Calculated properties

rock-salt PbSe in Fm-3m
functional: PET-MAD-S 1.6 (machine-learned potential)
average volume per atom: 29.6 Å³ per atom
experiment: volume 28.71 Å³/atom (diffraction)